orthorhombic Rb2CuCl4 [Cmce] by HSE06 -> elastic stiffness constant C33 14.8 GPa, elastic stiffness constant C44 11.5 GPa, elastic stiffness constant C66 5.4 GPa
cubic Lu2O3 [Ia-3] by vdW-DF-cx -> elastic stiffness constant C33 242 GPa, elastic stiffness constant C44 79.3 GPa, elastic stiffness constant C66 79.3 GPa
akimotoite (MgSiO3) [R-3] by r²SCAN+D3 -> elastic stiffness constant C33 386 GPa, elastic stiffness constant C44 114 GPa, elastic stiffness constant C66 159 GPa [measured: C33 = 368 GPa (single crystal, Brillouin spectroscopy at room conditions), C44 = 104 GPa (single crystal, Brillouin spectroscopy at room conditions), C66 = 152 GPa (ilmenite, single crystal)]
layered LiCoO2 by r²SCAN+D3 -> elastic stiffness constant C33 249 GPa, elastic stiffness constant C44 74.0 GPa, elastic stiffness constant C66 149 GPa
strontianite (SrCO3) [Pnma] by PBEsol -> elastic stiffness constant C33 107 GPa, elastic stiffness constant C44 37.5 GPa, elastic stiffness constant C66 26.1 GPa
hexagonal Nb4AlC3 [P63/mmc] by vdW-DF3-opt2 -> elastic stiffness constant C33 351 GPa, elastic stiffness constant C44 165 GPa, elastic stiffness constant C66 153 GPa
TbN [Fm-3m] by r2SCAN -> elastic stiffness constant C33 344 GPa
cubic NbFeSb [F-43m] by optB86b-vdW -> elastic stiffness constant C33 325 GPa, elastic stiffness constant C44 67.0 GPa, elastic stiffness constant C66 67.0 GPa
skutterudite CoAs3 by rev-vdW-DF2 -> elastic stiffness constant C33 250 GPa, elastic stiffness constant C44 78.2 GPa, elastic stiffness constant C66 78.2 GPa
scheelite-type BaWO4 by HSE06+D3 -> elastic stiffness constant C33 87.4 GPa, elastic stiffness constant C44 29.9 GPa, elastic stiffness constant C66 39.3 GPa
CaF2 [Fm-3m] by r²SCAN0 -> elastic stiffness constant C33 177 GPa, elastic stiffness constant C44 37.6 GPa, elastic stiffness constant C66 37.6 GPa [measured: C44 = 33.9 GPa (293 K), C66 = 33.8 GPa (fluorite, single crystal)]
cubic YAl2 [Fd-3m] by PBE -> elastic stiffness constant C33 172 GPa, elastic stiffness constant C44 56.3 GPa, elastic stiffness constant C66 56.3 GPa
Ca3Cr2Si3O12 [Ia-3d] by r²SCAN+D3 -> elastic stiffness constant C33 318 GPa, elastic stiffness constant C44 87.3 GPa, elastic stiffness constant C66 87.3 GPa [measured: C44 = 84 GPa (uvarovite, garnet, single crystal, 298 K)]
B2 CsCl by vdW-DF2 -> elastic stiffness constant C33 36.0 GPa, elastic stiffness constant C44 8.1 GPa, elastic stiffness constant C66 8.1 GPa [measured: C44 = 8.063 GPa (300 K)]
monoclinic Cu2GeS3 [Cc] by RPBE -> elastic stiffness constant C33 114 GPa, elastic stiffness constant C44 26.3 GPa, elastic stiffness constant C66 36.3 GPa
smithsonite (ZnCO3) by r²SCAN+rVV10 -> elastic stiffness constant C33 170 GPa, elastic stiffness constant C44 48.5 GPa, elastic stiffness constant C66 77.8 GPa
layered perovskite Sr2RuO4 by optB86b-vdW -> elastic stiffness constant C33 249 GPa, elastic stiffness constant C44 63.5 GPa, elastic stiffness constant C66 60.7 GPa [measured: C33 = 257.2 GPa (tetragonal layered perovskite, single crystal, 4 K, resonant ultrasound spectroscopy), C44 = 69.5 GPa (tetragonal layered perovskite, single crystal, 4 K, resonant ultrasound spectroscopy), C66 = 65.5 GPa (tetragonal layered perovskite, single crystal, 4 K, resonant ultrasound spectroscopy)]
hexagonal close-packed Os by B3LYP -> elastic stiffness constant C33 823 GPa, elastic stiffness constant C44 260 GPa, elastic stiffness constant C66 252 GPa [measured: C33 = 819.9 GPa (single crystal, 300 K), C44 = 259.2 GPa (single crystal, 300 K), C66 = 268 GPa (single crystal)]
wurtzite CuH by PBEsol -> elastic stiffness constant C33 173 GPa, elastic stiffness constant C44 37.4 GPa, elastic stiffness constant C66 33.4 GPa
Ag [Fm-3m] by r²SCAN+rVV10 -> elastic stiffness constant C33 136 GPa, elastic stiffness constant C44 50.0 GPa, elastic stiffness constant C66 50.0 GPa [measured: C44 = 46.1 GPa (single crystal)]
rutile NiF2 by r²SCAN+U -> elastic stiffness constant C33 222 GPa, elastic stiffness constant C44 45.1 GPa, elastic stiffness constant C66 104 GPa [measured: C33 = 220.8 GPa (300 K, ultrasonic pulse superposition), C44 = 46.5 GPa (300 K, ultrasonic pulse superposition), C66 = 99.4 GPa (300 K, ultrasonic pulse superposition)]
Nb2SnC MAX phase [P63/mmc] by optB86b-vdW -> elastic stiffness constant C33 264 GPa, elastic stiffness constant C44 106 GPa, elastic stiffness constant C66 80.2 GPa
B20 CoSi [P213] by BLYP -> elastic stiffness constant C33 255 GPa, elastic stiffness constant C44 99.3 GPa, elastic stiffness constant C66 99.3 GPa [measured: C44 = 115.9 GPa (single crystal, 300 K)]
dwornikite (NiSO4·H2O) by HSE06 -> elastic stiffness constant C33 93.4 GPa, elastic stiffness constant C44 35.2 GPa, elastic stiffness constant C66 35.6 GPa
hexagonal close-packed Tc by revPBE+D3 -> elastic stiffness constant C33 606 GPa, elastic stiffness constant C44 146 GPa, elastic stiffness constant C66 146 GPa
NaCl-type SrSe by PBE -> elastic stiffness constant C33 93.1 GPa, elastic stiffness constant C44 21.3 GPa, elastic stiffness constant C66 21.3 GPa
cubic Y3Fe5O12 [Ia-3d] by PBE+U -> elastic stiffness constant C33 237 GPa, elastic stiffness constant C44 68.1 GPa, elastic stiffness constant C66 68.1 GPa [measured: C44 = 76.6 GPa (298 K, ultrasonic velocities)]
NaCl-type SnTe by r2SCAN -> elastic stiffness constant C33 127 GPa, elastic stiffness constant C44 18.7 GPa, elastic stiffness constant C66 18.7 GPa [measured: C44 = 9.69 GPa (298 K)]
tetragonal CeCu2Si2 [I4/mmm] by revTPSS -> elastic stiffness constant C33 213 GPa, elastic stiffness constant C44 102 GPa, elastic stiffness constant C66 79.3 GPa
Cr2AlC MAX phase [P63/mmc] by rev-vdW-DF2 -> elastic stiffness constant C33 356 GPa, elastic stiffness constant C44 136 GPa, elastic stiffness constant C66 142 GPa
NaCl-type CsH by optB86b-vdW -> elastic stiffness constant C33 28.5 GPa, elastic stiffness constant C44 5.0 GPa, elastic stiffness constant C66 5.0 GPa
alpha-BiB3O6 [C2] by B3LYP (remark: it relaxed far from the starting structure) -> elastic stiffness constant C33 124 GPa, elastic stiffness constant C44 8.8 GPa, elastic stiffness constant C66 69.0 GPa